DFT results

compound  space group  system  lab value  theory  result
LiInSe2  Pna21  -  a = 7.195 Å (powder X-ray diffraction, on the paper's own axes), density = 4.47 g/cm³ (orthorhombic)  r²SCAN  lattice parameter a 7.254 Å; lattice constant b 8.472 Å; cell length c 6.862 Å; ρ 4.406 g/cc; average nearest-neighbor distance 2.561 Å
Ca₃Mn₄Pb₄  I4̄2m  -  -  PBE  lattice parameter a 8.157 Å; cell length c 8.209 Å
Ba₃CaMn₄F₁₆  Cm  -  -  PBE+U  lattice parameter a 19.34 Å; lattice constant b 4.222 Å; cell length c 11.81 Å; conventional-cell β 126.3 °
Hf3Ni2Si3  Cmcm  -  a = 3.831, b = 9.862, c = 13.003 Å (diffraction, on the paper's own axes), density = 9.97 g/cm³ (orthorhombic, X-ray density, X-ray diffraction)  LDA  lattice parameter a 3.785 Å; lattice constant b 9.664 Å; cell length c 12.73 Å; ρ 10.51 g/cc; average nearest-neighbor distance 2.416 Å; shortest Si–neighbor distance in the first coordination shell 2.241 Å
IrCo  R3̄m  -  -  LDA  lattice parameter a 2.612 Å; cell length c 12.32 Å; ρ 17.19 g/cc; average nearest-neighbor distance 2.548 Å; shortest Ir–neighbor distance in the first coordination shell 2.548 Å; longest Ir–neighbour distance in the first coordination sphere 2.612 Å
ordered In₀.₆₂₅Ga₀.₃₇₅  C2/m  -  -  PBEsol  lattice parameter a 10.58 Å; lattice constant b 6.623 Å; cell length c 6.339 Å; ρ 7.104 g/cc; average nearest-neighbor distance 3.120 Å; conventional-cell β 124.5 °
ZrN  P6₃/mmc  -  ZrN (Fm-3m): density = 7.32 g/cm³ (theoretical density)  PBE  lattice parameter a 3.185 Å; cell length c 5.481 Å; ρ 7.258 g/cc; average nearest-neighbor distance 2.293 Å; shortest N–neighbor distance in the first coordination shell 2.293 Å; longest N–neighbour distance in the first coordination sphere 2.293 Å
EuPb₃  P4/mmm  -  -  PBEsol  lattice parameter a 4.859 Å; cell length c 4.826 Å; ρ 11.27 g/cc; average nearest-neighbor distance 3.424 Å
EuAgBi  P6₃/mmc  -  a = 4.877, c = 8.139 Å (diffraction)  PBEsol  lattice parameter a 4.861 Å; cell length c 7.768 Å; ρ 9.793 g/cc; average nearest-neighbor distance 3.009 Å; shortest Bi–neighbor distance in the first coordination shell 2.807 Å; longest Bi–neighbour distance in the first coordination sphere 2.807 Å
MgGeSi₂O₆  R3  -  -  rev-vdW-DF2  lattice parameter a 4.733 Å; cell length c 18.05 Å; ρ 3.545 g/cc; average nearest-neighbor distance 1.819 Å
NbWMo₅  Fmm2  +1.6% strain applied along the [001] axis  -  PBEsol  lattice parameter a 3.136 Å; lattice constant b 4.425 Å; cell length c 31.72 Å; ρ 11.41 g/cc; average nearest-neighbor distance 2.712 Å; shortest W–neighbor distance in the first coordination shell 2.712 Å
Mg₂Ag₃In₃  P6̄m2  -  -  PBE  lattice parameter a 6.370 Å; cell length c 4.775 Å; ρ 7.093 g/cc; average nearest-neighbor distance 2.998 Å
CrTaO₄  I4₁md  biaxially strained by +1.6% in the (110) plane  -  PBEsol  lattice parameter a 6.565 Å; cell length c 6.065 Å; ρ 7.551 g/cc; average nearest-neighbor distance 1.952 Å; shortest Ta–neighbor distance in the first coordination shell 1.932 Å; longest Ta–neighbour distance in the first coordination sphere 2.043 Å
Nb₂WTiO₈  Pm  biaxially strained by +1.6% in the (001) plane  -  r²SCAN  lattice parameter a 4.927 Å; lattice constant b 2.930 Å; cell length c 9.511 Å; ρ 6.598 g/cc; average nearest-neighbor distance 1.989 Å; shortest Ti–neighbor distance in the first coordination shell 1.951 Å
Li₆SbFe₅O₁₂  C2  -  -  PBE+U  lattice parameter a 5.285 Å; lattice constant b 9.275 Å; cell length c 10.48 Å; conventional-cell β 99.90 °
ω-Ti  -  at 12 GPa  Ti (P63/mmc) at ambient pressure: density = 4.5 g/cm³ (298 K); Ti (ω, hexagonal, P6/mmm) at ambient pressure: a = 4.625, c = 2.813 Å (298 K)  PBE  lattice parameter a 4.429 Å; cell length c 2.749 Å; ρ 5.105 g/cc; average nearest-neighbor distance 2.621 Å; shortest Ti–neighbor distance in the first coordination shell 2.557 Å; longest Ti–neighbour distance in the first coordination sphere 2.903 Å